Calculated properties

Formula	Space group	lab value	Functional	Volume [Å³/atom]
RbUO3	Pm-3m	volume 16.15 Å³/atom (diffraction)	DFT-HSE06	16.1
monoclinic Ba2 Cd2 Cu2 S5	C2/m, #12	-	GAM	25.1